B6P in #166, (0001) surface, 7.9 Å thick layer by DFT (PBE) → computed E_gap 1.26 eV; vs lab value: bulk B6P (rhombohedral, R-3m): band gap = 3.4 eV (298 K, indirect)
PtS2, sheet by HSE06@PBE → computed E_gap 2.61 eV
vanadium chromium fluoride (VCrF6) in #148 by rSCAN → computed E_gap 0.94 eV
magnesium oxide (MgO) by HSE06@PBE → computed E_gap 6.89 eV; vs lab value: band gap = 7.8 eV (magnesia)
WNbCN in #156 by DFT-LDA → computed E_gap 0.00 eV
bismuth selenide (Bi2Se3) in #62, (100) surface, 5.8 Å thick layer by hybrid DFT (HSE06) → computed E_gap 1.53 eV; vs lab value: bulk Bi2Se3 (tetradymite, R-3m): band gap = 0.27 eV (298 K)
In2AlGaSe4, sheet by PBEsol+D3(BJ) → computed E_gap 1.57 eV
NbInP2Br2 in #6, isolated sheet, 1 layer thick by HSE06@PBE → computed E_gap 0.84 eV
α-GeSe in #62, isolated sheet, 4 monolayers by LAK → computed E_gap 1.14 eV; vs lab value: GeSe (Pnma): band gap = 1.26 eV (nanostructure, 4 layers, diffuse reflectance)
ZrSn2Se3S3, sheet by WC → computed E_gap 0.51 eV
ordered In0.5Ga0.5S0.5Se0.5 in #160 by PBE0@PBE → computed E_gap 1.67 eV
SnGeSi4 in #2 by hybrid DFT (HSE06) → computed E_gap 1.01 eV
In2AlBO6 in R32 by revTPSS → computed E_gap 2.24 eV
M'-TaLuO4 in #13 by hybrid DFT (HSE06) → computed E_gap 5.74 eV
gallium lutetium oxide (GaLuO3) in #8 by PBEsol0 → computed E_gap 4.20 eV
Al2CTe, (11-20)-oriented film, ca. 7 Å thick, in the ordered crystal's own setting by hybrid DFT (HSE06) → computed E_gap 1.50 eV
ordered Ba3Si0.5Ge0.5I2 in #43, (010) surface, 3.6 Å thick layer by HSE06@PBE → computed E_gap 0.97 eV
yttrium scandium aluminum nitride (YSc2AlN4) in #47 by PBE+D2 → computed E_gap 0.29 eV
Mn3Ni6InGa2 in P-3m1, (10-10) surface, 7.2 Å film by DFT (PBE) → computed E_gap 0.00 eV
lanthanum scandium indium oxide (La2ScInO6) in #14, (010) surface, 5.9 Å thick layer by WC → computed E_gap 2.92 eV
cobalt nickel germanide (CoNiGe2) in #26, (010) surface, 17.9 Å thick layer by DFT-LDA → computed E_gap 0.00 eV
CsCl-type AlIr, (110) surface, 10.5 Å thick layer by WC → computed E_gap 0.00 eV
3R-MoTe2 in #160, isolated sheet, 3 monolayers by HSE06@PBE → computed E_gap 1.29 eV; vs lab value: MoTe2 (phase not stated): optical gap = 1.1 eV (monolayer, A-exciton energy)
titanium tantalum palladium silicide (Ti2TaPd3Si3) in #38 by DFT (r2SCAN) → computed E_gap 0.00 eV
Ag-In compound AgIn in #187 by DFT (r2SCAN) → computed E_gap 0.00 eV
Fe3CoPdNi in Cm, (010) surface, 5.4 Å film by DFT (PBEsol) → computed E_gap 0.00 eV
YSc3O6 in R3 by HSEsol → computed E_gap 6.02 eV
BeGeAs2 in #122 by GW (G0W0@PBE) → computed E_gap 1.15 eV
hexagonal CdTe, (10-10) surface, 4.0 Å thick layer by HSE06@PBE → computed E_gap 2.48 eV; vs lab value: CdTe (P63mc): band gap = 1.47 eV (film, UV-Vis absorption)
zinc selenide (ZnSe), (110) surface, 10.0 Å thick layer by PBEsol+D3(BJ) → computed E_gap 2.00 eV; vs lab value: bulk ZnSe (zincblende, F-43m): band gap = 2.7 eV (298 K)
HfIrSi2 in Pmn21, (100) surface, 4.0 Å film by DFT (PBE) → computed E_gap 0.00 eV
Si, (111) surface, film thickness: 15.8 Å, termination: H by revTPSS → computed E_gap 0.90 eV; vs lab value: bulk Si (diamond structure, Fd-3m): band gap = 1.12 eV